Simulation summary

Q: What does BLYP+U give for Sb incorporated on the Sn sublattice (SbSn) (site 1 of 2) in GdRu4Sn6 [I-42m] (16.7% Sb-doped)?
A: The spin polarisation near the Fermi level is -3.39 %, the net spin moment of the cell is 7.002 μB and the largest spin moment on one atom is 6.906 μB.

Task: estimate the HSEsol result for In7P2As2Sb3 [Cm].
Answer: calculated gap between filled and empty levels 0.000 eV

Q: What does DFT (PBEsol) give for Ba4Mo2SO7 [C2/m]?
A: The energy of formation is -2.30 eV per atom.

Q: What does MS-PBEl give for a (110)-oriented surface of TaWMo [I4mm] (13.5 Å thick film)?
A: The work function is 4.51 eV.

Task: estimate the WC result for Cs3Ag3As2 [R-3m].
Answer: volume 31.4 Å³ per atom

Q: What does HISS give for a (11-20)-oriented surface of InGaNAs [R3m] (5.6 Å thick film)?
A: The electron affinity is 4.36 eV.

Task: estimate the DFT (PBEsol) result for RhInBi [F-43m].
Answer: density of states within about 0.4 eV of the Fermi level 0.444 states/eV per atom

Q: What does r2SCAN+SOC give for S incorporated on the P sublattice (SP) in HfZrAsP [P-6m2] (1 out of 8)?
A: The density of states within about 0.4 eV of the Fermi level is 0.277 states/eV per atom.

Q: What does DFT (PBEsol) give for LiSb3O4Cl2 [Amm2] (remark: without LO-TO splitting)?
A: The top optical phonon is 560 cm⁻¹.

Q: What does SevenNet-0 (machine-learned potential) give for neutral interstitial B (B_i) in WRuCo2 [P4/mmm] (32-atom supercell, elemental reference states)?
A: The defect formation energy is -0.66 eV.

Task: estimate the r2SCAN meta-GGA result for CsNaZnS2 [C2/c].
Answer: hole mass (harmonic mean over directions) 0.909 m_e

Task: estimate the DFT (PBEsol) result for Cu6SbAsSe8 [Amm2].
Answer: energy of formation -0.09 eV per atom

Task: estimate the HSE06 hybrid DFT result for a neutral missing As atom (VAs) (next to 4 Ga) in InGa2AsSb2 [Pm] (24-atom supercell, elemental reference states) (remark: doubtful: it includes the strain energy of another functional's geometry).
Answer: defect formation energy 3.04 eV

Task: estimate the r2SCAN meta-GGA result for LuVO3 [Pnma].
Answer: lattice constant a 5.625 Å, lattice constant b 7.469 Å, lattice constant c 5.181 Å, density 8.357 g/cm³, mean distance to the nearest neighbour 2.017 Å and shortest distance between two atoms 1.971 Å
In experiments on LuVO3 (Pnma), a = 5.561 Å (quoted experimental value, on the paper's own axes).

Task: estimate the r2SCAN meta-GGA result for Br incorporated on the Se sublattice (BrSe) in Y8SiTe3Se3 [R-3m] (1 out of 6).
Answer: density of states within about 0.4 eV of the Fermi level 0.432 states/eV per atom

Q: What does r2SCAN meta-GGA give for HfNbCS [P-6m2]?
A: The volume is 14.3 Å³ per atom.

Q: What does PBEsol+DMFT give for neutral interstitial He (He_i) in LiTl2FeF6 [Fm-3m] (simulation box of 30 atoms)?
A: The largest lasting moment of a d shell in the paramagnet is 4.819 μB and the largest instantaneous moment of a d shell is 4.836 μB.

Q: What does DFT (PBEsol) give for Tl incorporated on the Al sublattice (TlAl) (site 3 of 5) in ordered LaGa0.5Al3.5 [P-4m2] (2.86% Tl-doped)?
A: The density of states within about 0.4 eV of the Fermi level is 0.479 states/eV per atom.

Task: estimate the r2SCAN meta-GGA result for Cl incorporated on the O sublattice (ClO) in BaZnOS [P3m1] (1 out of 9) (remark: doubtful: two programs disagree under PBEsol).
Answer: substitution energy 2.92 eV

Task: estimate the r2SCAN meta-GGA result for Sc6Co3AsP2 [C2].
Answer: volume 16.7 Å³ per atom

Task: estimate the HSE06 hybrid DFT result for YTaGe [P4/nmm] (remark: doubtful: it includes the strain energy of another functional's geometry).
Answer: energy of formation -0.71 eV per atom

Task: estimate the r2SCAN meta-GGA result for Al6As5Sb [P3m1].
Answer: calculated widest gap near the Fermi level 0.870 eV and calculated gap between filled and empty levels 0.870 eV

Task: estimate the HSE06 hybrid DFT result for a (110)-oriented surface of MgNi2Ga [P4/mmm] (6.2 Å thick film).
Answer: calculated band gap 0.00 eV

Q: What does HSE06 hybrid DFT give for a (10-11)-oriented surface of MgHfO3 [R-3] (4.4 Å thick film)?
A: The electron affinity is 1.24 eV.